DFT results

Within PET-OMat-S (machine-learned potential), orthorhombic Sn2SiGe3 (space group Imm2) (-0.5% (001) biaxial strain) is found to have an energy relative to the unstrained cell of 0.364 meV/atom and a mean in-plane stress, positive in tension of -0.432 GPa. When ZnS (P63mc) is measured, a = 3.82, c = 6.26 Å (wurtzite 2H, synthetic) and the density is 4.09 g/cm³ (wurtzite 2H, X-ray density). Within DFT (PBE), wurtzite ZnS (space group P63mc) is found to have a lattice constant a of 3.846 Å, a lattice constant c of 6.307 Å, a density of 4.005 g/cm³, a mean distance to the nearest neighbour of 2.357 Å, a shortest distance from S to its first shell of neighbours of 2.357 Å and a longest distance from S to its first shell of neighbours of 2.362 Å. Within DFT (PBE), Pd3Li (space group Pm-3m) is found to have a volume of 14.6 Å³/atom. tetragonal NaAg2PS4 (space group I-42m) (uniaxially strained by -3.6% along [001]) was studied in DFT-LDA, where its volume equals 20.7 Å³/atom. Within DFT (PBE), monoclinic ordered Hf0.25Ti0.75O2 (space group C2/m) (remark: without LO-TO splitting) is found to have a highest zone-center phonon of 771 cm-1. orthorhombic zirconium platinum germanide ZrPtGe2 (space group Pmn21) (+2.4% (010) biaxial strain) was studied in PBE+SOC, where its density of states within about 0.2 eV of the Fermi level equals 0.412 states/eV per atom. hexagonal vanadium rhenium sulfide VReS4 (space group P-6m2) (at 6 GPa) was studied in vdW-DF-C09, where its density of states within about 0.2 eV of the Fermi level equals 0.706 states/eV per atom. Within r2SCAN meta-GGA, tetragonal intermetallic Ti3TaNb4Ru8 (space group P4mm) (+0.5% (100) biaxial strain) is found to have a calculated band gap of 0.00 eV. An ultrathin sheet of ordered W0.5Mo0.5S2 was studied in DFT (PBE), where its electron affinity equals 4.12 eV. Ni3Ag2CuSn2 (space group Pm) (+1% biaxial strain in the (010) plane) was studied in DFT (PBEsol), where its calculated band gap equals 0.00 eV. rhombohedral Al4PAs2Sb (space group R3m) (uniaxially strained by +0.5% along [0001]) was studied in GFN1-xTB (tight binding), where its volume equals 22.5 Å³/atom. rock-salt RbI (at 3 GPa) was studied in DFT (PBEsol), where its hole mass (harmonic mean over directions) equals 0.804 m_e. FeCo2Si (space group Fm-3m) was studied in DFT (PBE) (remark: doubtful), where its density of states within about 0.2 eV of the Fermi level equals 0.723 states/eV per atom and its spin polarisation near the Fermi level equals -49.05 %. Within PET-OMat-S (machine-learned potential), orthorhombic intermetallic Fe2CoCu (space group Pmmm) is found to have a formation energy of 0.08 eV/atom. Within DFT (PBE), tetragonal titanium mercury carbide Ti2HgC2 (space group P4mm) is found to have a lowest optical phonon at the zone centre (negative if imaginary) of 36.37 cm⁻¹. Within DFT (PBE), tetragonal titanium cobalt nickel silicide TiCoNiSi6 (space group I4mm) (uniaxially strained by +4.5% along [100]) is found to have a volume of 14.6 Å³/atom. monoclinic ordered Hf0.8Ti0.2O2 (space group C2/m) was studied in DFT (PBEsol) (remark: doubtful), where its hole mass (harmonic mean over directions) equals 0.688 m_e. monoclinic Na2CO3 was studied in DFT (PBE) (remark: doubtful), where its hole mass (harmonic mean over directions) equals 3.133 m_e. Ga2Sb2PAs3 (space group Cm) was studied in PBE+D4 (remark: doubtful: it includes the strain energy of another functional's geometry), where its formation energy equals -0.05 eV/atom. rhombohedral BaCo2SbAsO8 (space group R3) was studied in DFT (PBE), where its largest spin moment on one atom equals 2.562 μB. monoclinic gallium aluminum nitride Ga5AlN6 (space group Cm) (biaxially strained by +3% in the (001) plane, cell otherwise fixed) was studied in PET-OMAD-S+D3(BJ) (machine-learned potential), where its energy relative to the unstrained cell equals 26.03 meV/atom and its mean in-plane stress, positive in tension equals 11.77 GPa. Within HSE06@PBE, hexagonal indium gallium nitride InGa2N3 (space group P63mc) (uniaxially strained by +3% along [11-20]) is found to have a calculated band gap of 1.54 eV. rhombohedral magnesium cadmium hafnium oxide MgCdHf2O6 (space group R3) was studied in SevenNet-l3i5+D3(BJ) (machine-learned potential), where its volume equals 12.3 Å³/atom. TiVP2 (space group Imm2) (+2.4% biaxial strain in the (010) plane) was studied in DFT (PBE), where its magnetic moment equals 0.10 μB/atom. Within DFT (PBE), orthorhombic hafnium cobalt silicide Hf3Co2Si3 (space group Cmcm) (+1% (001) biaxial strain) is found to have a density of states within about 0.4 eV of the Fermi level of 0.717 states/eV per atom, an energy relative to the unstrained cell of 3.196 meV/atom and a mean in-plane stress, positive in tension of 3.422 GPa. As measured, unstrained SiO2 (P42/mnm) has an optical gap of 8.75 eV (single crystal, 290 K, optical absorption threshold). Within HSE06@PBE, alpha-quartz SiO2 (+2% (0001) biaxial strain) is found to have a calculated smallest direct gap of 7.878 eV. Within HSE06@PBE, cubic ordered CdTe0.75Se0.25 (space group P-43m) (-3% (111) biaxial strain) is found to have a calculated band gap of 1.34 eV. Within MEAM (force field), rhombohedral intermetallic CoPd (space group R-3m) is found to have an energy relative to the P-6m2 structure of -5.01 meV/atom. Ge3SiO8 (space group P2/m) was studied in DFT (PBEsol), where its volume equals 9.0 Å³/atom. In the lab, AgMg (Pm-3m) shows a volume of 17.64 Å³/atom (diffraction). Within SCAN, B2 AgMg is found to have a volume of 17.5 Å³/atom. Within GW (G0W0 from PBE), monoclinic scandium aluminum nitride ScAl5N6 (space group C2/m) (uniaxially strained by +2% along [010]) is found to have a calculated band gap of 4.08 eV. tetragonal zirconium silver zinc carbide ZrAgZnC2 (space group I-4m2) (at 3 GPa) was studied in MACE-MPA-0 (machine-learned potential), where its volume equals 18.4 Å³/atom.